EAM (force field) run on CuZr (space group Cm, #8), +2.4% uniaxial strain along [100] (remark: doubtful: it relaxed to a cell whose proportions differ from the given one's by over 8%) finished: mean atomic volume = 18.3 Å^3/atom
PW91 run on nickel (Ni) (remark: doubtful) finished: mean atomic volume = 10.8 Å^3/atom; vs lab value: volume 10.94 Å³/atom (293 K, diffraction)
PBEsol run on Mg₂MoN₂Br (space group P6̄m2, #187) finished: mean atomic volume = 13.8 Å^3/atom
PBEsol run on Li₁₂CrMoN₈ (space group P4̄m2, #115) finished: mean atomic volume = 9.4 Å^3/atom
PET-OMat-S (machine-learned potential) run on Ga₅AlP₆ (space group P3m1, #156) finished: mean atomic volume = 20.9 Å^3/atom
r²SCAN+D3(BJ) run on InTe (space group P63/mmc), -3.6% biaxial strain in the (0001) plane finished: mean atomic volume = 34.2 Å^3/atom; vs lab value: unstrained InTe (Fm-3m): volume 29.22 Å³/atom (diffraction)
PBE run on GaAlP₂ (space group P3m1, #156), +0.5% uniaxial strain along [0001] finished: mean atomic volume = 21.0 Å^3/atom
EAM (force field) run on CoCu (space group I4₁/amd, #141) finished: mean atomic volume = 11.4 Å^3/atom
optB88-vdW run on double perovskite Cs2AgInBr6 (space group Fm-3m) finished: mean atomic volume = 34.6 Å^3/atom
PBE run on Na₃Fe₃PdO₈ (space group R3̄m, #166) (remark: not the ground state; doubtful: the cells may be in different spin or electronic states, so their differences needn't come from the stated change) finished: mean atomic volume = 11.8 Å^3/atom
PBEsol run on TaZr₂NbSi₄ (space group Pmmm, #47) finished: mean atomic volume = 16.4 Å^3/atom
r2SCAN run on KZnCO₃F (space group P6̄m2, #187) finished: mean atomic volume = 12.5 Å^3/atom; vs lab value: KZnCO3F (P-6c2): volume 13.02 Å³/atom (293 K, diffraction)
revPBE run on CsCl-type RhIn (space group Pm3̄m, #221) finished: mean atomic volume = 17.3 Å^3/atom; vs lab value: volume 16.32 Å³/atom (diffraction)
PBEsol run on Mn5FeSn2 (space group Amm2), -1% uniaxial strain along [010] finished: mean atomic volume = 13.1 Å^3/atom
PET-MAD-S 1.6 (machine-learned potential) run on InBAlN₃ (space group P3m1, #156) finished: mean atomic volume = 10.6 Å^3/atom
GFN1-xTB (tight binding) run on Mo₃ReS₈ (space group Pmm2, #25), -0.8% biaxial strain in the (010) plane (remark: doubtful: it relaxed to a cell whose proportions differ from the given one's by over 8%) finished: mean atomic volume = 17.5 Å^3/atom